Calculated properties

Calculations on Sb5AlAs6 (P-4m2) (at 6 GPa) with DFT-r2SCAN yield a calculated band gap of 0.00 eV.

With HSE06@PBE, we obtain for RbAlF4 (Pmmn) a calculated band gap of 9.56 eV.

With DFT-r2SCAN, we obtain for monoclinic AlAg (C2/m, monoclinic) (biaxial ε_∥ = +1%, (100) plane) a calculated band gap of 0.00 eV.

With DFT-PBE, we obtain for monoclinic Ge8S3Se5 (C2/m, monoclinic) (at p = 1 GPa) a calculated band gap of 0.00 eV.

With PBE0, we obtain for tetragonal perovskite PTO a calculated band gap of 3.63 eV.

With r2SCAN+rVV10, we obtain for orthorhombic Hf2ZrSiO8 (Cmmm, orthorhombic) (lattice parameters set to Hf2ZrTiO8 values) a calculated band gap of 2.98 eV.

With PBE0@PBE, we obtain for Ge4Se3Te (Pm) (-2% biaxial strain in the (001) plane) a calculated band gap of 1.04 eV.

Calculations on rhombohedral HfZrO4 (HZO) (R-3m, rhombohedral) with DFT-HSE06 yield a calculated band gap of 5.11 eV.

Calculations on tetragonal Ba4CaSn5O15 (P4/mmm, tetragonal) with DFT-PBE yield a calculated band gap of 0.65 eV.

With DFT-PBE, we obtain for Mo6SnS8 Chevrel phase (biaxial ε_∥ = +0.8%, (10-10) plane) a calculated band gap of 0.00 eV. Experiment gives unstrained Mo6SnS8 (Chevrel phase, rhombohedral, R-3) a band gap of 0 eV (a metal, no gap).

Calculations on orthorhombic AgIn3 (Cmmm, orthorhombic) with DFT-PBE yield a calculated band gap of 0.00 eV.

With PBE0, we obtain for CdZnO2 (P3m1) a calculated band gap of 1.97 eV.

With optB88-vdW, we obtain for trigonal PbHgSTe (P3m1, trigonal) (lattice parameters set to CdHgSTe values) a calculated band gap of 0.00 eV.

Calculations on tetragonal RuAl2 (I4/mmm, tetragonal) (at p = 5 GPa) with DFT-PBE yield a calculated band gap of 0.00 eV. In the lab, RuAl2 (Fddd) at ambient pressure shows a band gap of 0.3 eV (polycrystal, 95% dense, Arrhenius fit of resistivity above 500 K).

With PBE+D3(BJ), we obtain for tetragonal H4ScNF4 (I4/mcm, tetragonal) (at p = 4 GPa) a calculated band gap of 6.18 eV.

With DFT-PBE, we obtain for monoclinic Ta2WPtSi4 (Pm, monoclinic) (uniaxial strain ∥ [010]: +0.75%) a calculated band gap of 0.00 eV.